Computed values

| compound | symmetry | system | measured | method | remark | volume [Å³ per atom] |
|---|---|---|---|---|---|---|
| Ta2Nb2MoP5 (tantalum niobium molybdenum phosphide) | P-6m2 | - | - | r2SCAN | - | 15.6 |
| Sc2CuAgSe4 | Cm | at 1.5 GPa | - | PBEsol | - | 20.7 |
| Nd2AuZnSi2 | P-6m2 | at 2 GPa | - | HSE03 | doubtful: the run may have ended in a false, metastable or unconverged electronic or spin state | 22.4 |
| CoPd3Si8 | Pm-3m | - | - | PBEsol | - | 14.8 |
| stannite-type copper cadmium tin selenide | - | uniaxial strain ∥ [001]: +4.5% | unstrained Cu2CdSnSe4 (I-42m): volume 24.26 Å³/atom (diffraction) | r2SCAN | - | 24.8 |
| SiSeSF5 | Cm | - | - | LDA | - | 14.1 |
| HfNi2Ga | Fm-3m | - | volume 13.81 Å³/atom (diffraction) | r2SCAN | - | 13.7 |
| ZrTi3Mo6Cr2 | R3m | - | - | PBEsol | - | 15.9 |
| CsScS2 (cesium scandium sulfide) | R3m | - | - | r2SCAN | - | 26.0 |
| Ba2CuTeO6 | I4/mmm | - | Ba2CuTeO6 (I4/m): volume 13.50 Å³/atom (diffraction) | HSE06 | - | 13.6 |
| Fe2Co2Al | R-3m | - | - | HISS | - | 12.3 |
| PtPdTe3S | P3m1 | - | - | HSE06+D3(BJ) | - | 21.1 |
| CdLa3O | Pm-3m | - | - | SevenNet-l3i5 (machine-learned potential) | - | 27.3 |
| BaGeF6 | R-3 | - | BaGeF6 (R-3m): volume 13.63 Å³/atom (diffraction) | PBEsol | doubtful | 16.2 |
| ordered Zn0.25Hg0.75Te | Amm2 | - | - | HSE06 | - | 33.5 |
| KLiMgSe2 (potassium lithium magnesium selenide) | I-4m2 | - | - | vdW-DF-cx | - | 25.4 |
| ordered Ga0.25In0.5Al0.25N | Cmmm | - | - | SevenNet-0 (machine-learned potential) | - | 11.6 |
| SbNO | Cc | - | - | r2SCAN | - | 20.1 |
| ordered Ga0.6Al0.4P | R3m | - | - | PET-OMat-S (machine-learned potential) | - | 20.9 |
| Ni-Pt-Cu-Al compound NiPtCuAl | Pmmm | - | - | OFR2 | - | 12.5 |
| ordered TiPtGe0.5Si0.5 | R3m | uniaxial strain ∥ [0001]: -1.5% | - | r2SCAN | - | 17.1 |
| MgZn2Ge3As6 | C2 | - | - | r2SCAN | - | 23.2 |
| pyrite-type GeN2 | - | - | - | r²SCAN-L | - | 8.7 |
| La2GaAl2Ge | Amm2 | - | - | LDA | - | 22.7 |
| Y2LuInO | P4/mmm | - | - | SevenNet-l3i5 (machine-learned potential) | - | 21.6 |
| Tb-Y-Au-Zn compound TbY2AuZn2 | P-3m1 | - | - | r2SCAN | - | 22.8 |
| ordered Ba0.5Ca0.5LiZn | P-3m1 | - | - | HSE06 | - | 28.6 |
| CaGeF6 | R-3m | - | - | r2SCAN | - | 11.5 |
| ordered In0.2Ga0.8P | R3m | uniaxial strain ∥ [0001]: -1% | - | PBEsol | - | 21.0 |
| AlPGeS | P3m1 | - | - | rVV10 | - | 22.5 |
| CsLiPtF6 | P312 | - | - | SOGGA | - | 17.6 |
| HgSbO2I | P21/m | - | - | HSE06 | doubtful: it relaxed to a cell whose proportions differ from the given one's by over 8% | 25.8 |